Simulation summary

DFT (PBEsol) predicts that ordered Mg$_{0.5}$Zn$_{0.5}$SiSb$_{1.5}$P$_{0.5}$ [#1] (-0.8% uniaxial strain along [001]) has a cell volume per atom of 25.8 Å³ per atom.
PET-MAD-S 1.6 (machine-learned potential) predicts that CsRbSr2Bi2 [P4mm] has a cell volume per atom of 49.2 Å³ per atom.
HSE06 hybrid DFT predicts that TiWCoCu [#47] has a cell volume per atom of 13.1 Å³ per atom.
r2SCAN+rVV10+SOC gives MgTlI$_{3}$ [#11] a cell volume per atom of 36.8 Å³ per atom.
EAM (force field) gives Cu$_{4}$Ag [#12] a cell volume per atom of 13.4 Å³ per atom.
r2SCAN meta-GGA predicts that Cs$_{3}$Rb$_{2}$AgSb$_{2}$ [#166] has a cell volume per atom of 43.9 Å³ per atom.
mBEEF gives K5RbAu4BrCl [Imm2] a cell volume per atom of 32.7 Å³ per atom.
DFT (PBEsol) gives Sr$_{2}$BiNbO$_{6}$ [#12] a cell volume per atom of 14.6 Å³ per atom.
r2SCAN meta-GGA gives Li2Ca2AsP [P-4m2] a cell volume per atom of 23.6 Å³ per atom.
DFT-LDA predicts that ordered AlP$_{0.25}$As$_{0.75}$ [#38] has a cell volume per atom of 21.7 Å³ per atom.
MACE-MPA-0 (machine-learned potential) predicts that C15 NbCr2 [Fd-3m] has a cell volume per atom of 14.1 Å³ per atom. Measurements on NbCr2 (Fd-3m) find a volume of 14.13 Å³/atom (diffraction).
HSEsol+SOC gives LuOsSi$_{3}$ [#107] a cell volume per atom of 16.5 Å³ per atom.
r2SCAN+SOC predicts that ordered Ga$_{0.4}$Al$_{0.6}$P$_{0.4}$Sb$_{0.6}$ [#160] (at 1.5 GPa) has a cell volume per atom of 24.9 Å³ per atom.
DFT-LDA gives In$_{3}$BN$_{4}$ [#215] a cell volume per atom of 12.1 Å³ per atom.
PET-OMAD-S+D3(BJ) (machine-learned potential) gives ordered Mg$_{0.5}$Cd$_{0.5}$Te [#115] a cell volume per atom of 32.5 Å³ per atom.
DFT-LDA predicts that Zr3Au2Cd [P4/mmm] has a cell volume per atom of 18.9 Å³ per atom.